Simulation summary

According to GGA-PBE, hexagonal close-packed nickel (antiferromagnetic order between adjacent (0001) planes) has a density of 8.966 g/cm³ and a mean distance to the nearest neighbour of 2.476 Å. Experimentally, Ni (Fm-3m) has a density of 8.91 g/cm³ (300 K, bulk).

According to GGA-PBE, FeAl3Co4 [P4/mmm] (+2% (100) biaxial strain) has a net magnetic moment of 0.67 μB/atom.

At the PW91 level, Sn4S7Se [R3m] (remark: doubtful: it includes the strain energy of another functional's geometry) shows a formation energy of -0.37 eV/atom.

At the r2SCAN meta-GGA level, ScGa2Al3N6 [P3m1] shows an elastic constant C13 of 106.8 GPa, an elastic constant C33 of 354.8 GPa, an elastic constant C44 of 68.55 GPa, a Poisson's ratio (Hill average) of 0.290, a longitudinal speed of sound in a polycrystal of 8.624 km/s and a transverse speed of sound in a polycrystal of 4.693 km/s.

According to SevenNet-0 (machine-learned potential), niobium nitride [I41md] (remark: without LO-TO splitting) has a highest zone-center phonon frequency of 546 cm-1.

According to Vashishta (force field), beta-cristobalite silica [Fd-3m] (uniaxial strain ∥ [111]: +2.4%) (remark: without LO-TO splitting) has a highest zone-center phonon frequency of 546 cm-1. Experimentally, unstrained SiO2 (rutile (stishovite), P42/mnm) has a highest zone-centre phonon of 967 cm⁻¹ (Raman scattering).

According to r2SCAN meta-GGA, HfTa3Cr2C6 [C2] (spins ferromagnetic) has a net magnetic moment of 0.41 μB/atom.

At the HSE06 hybrid DFT level, 27R-SiC [R3m] (+4.5% uniaxial strain along [0001]) shows a calculated smallest direct gap of 4.112 eV. When unstrained SiC (3C, F-43m) is measured, the smallest direct gap is 6.0 eV (298 K).